First-principles data

Crystal & Space group & Method & Energy of formation [eV/atom] & observed \\
\hline
YScMg4Zn2 & P-4m2 & r2SCAN meta-GGA & -0.2 & - \\
Y2Cu2Bi & P4/mbm & r2SCAN meta-GGA & -0.5 & - \\
CsBe2PuF8 & R32 & r2SCAN meta-GGA & -3.6 & - \\
Ca2Cu3Zn2 & C2/m & r2SCAN meta-GGA & -0.2 & - \\
CaGaSi & I41md & r2SCAN meta-GGA & -0.5 & - \\
KBeCrTe3 & Cmcm & r2SCAN+rVV10 & -0.7 & - \\
La2ScPd3Ga4 & P-4m2 & r2SCAN meta-GGA & -0.8 & - \\
TaMo3Fe8 & P3m1 & r2SCAN meta-GGA & 0.1 & - \\
Sr5AuP & P21/m & r2SCAN meta-GGA & -0.7 & - \\
AlAm3O6 & Cmc21 & r2SCAN meta-GGA & -3.2 & - \\
K2BaCdP2 & Pmc21 & r2SCAN+rVV10 & -0.7 & - \\
Y2Pd3Ge4 & Cmce & r2SCAN meta-GGA & -0.8 & - \\
Cs2Zn3PuF12 & R-3m & r2SCAN meta-GGA & -3.0 & - \\
TlMnP3O9 & Pnma & r2SCAN+U & -2.3 & - \\
C10H4Br2O3 & P21/c & r2SCAN+rVV10 & -0.2 & - \\
half-Heusler LuPtSb & - & r2SCAN meta-GGA & -1.3 & - \\
La6As3P2S & C2/m & r2SCAN+rVV10 & -2.0 & - \\
Li2AgHgF6 & P1 & r2SCAN meta-GGA & -2.1 & - \\
Sr2PdIn2 & C2/m & r2SCAN meta-GGA & -0.6 & - \\
BaSrPt8B2 & P6/mmm & r2SCAN meta-GGA & -0.7 & - \\
La2ZnCrO6 & P-1 & r2SCAN+U & -2.9 & - \\
CdMnSe2 & P3m1 & r2SCAN+rVV10 & -0.8 & - \\
Cs2AgICl6 & I4/mmm & r2SCAN+rVV10 & -1.3 & - \\
CeBiPuO2 & I4mm & r2SCAN meta-GGA & -2.7 & - \\
MgAu5Zn & P4/mmm & r2SCAN meta-GGA & -0.3 & - \\
MgNbF6 & C2/m & r2SCAN meta-GGA & -3.5 & - \\
Ca2MnPd4Ge3 & P-4m2 & r2SCAN meta-GGA & -0.7 & - \\
Au6GaSi & P-1 & r2SCAN meta-GGA & 0.0 & - \\
Ca3Ce2ThN6 & C2/m & r2SCAN meta-GGA & -1.6 & - \\
L12 ScAl3 & Pm-3m & r2SCAN meta-GGA & -0.5 & formation enthalpy = -174 kJ/mol, or -0.451 eV/atom (L12 ordered cubic, 300 K) \\
K3Ti2NbO8 & P-3m1 & r2SCAN meta-GGA & -2.8 & - \\
BiCmRu2O7 & Imma & r2SCAN meta-GGA & -1.8 & - \\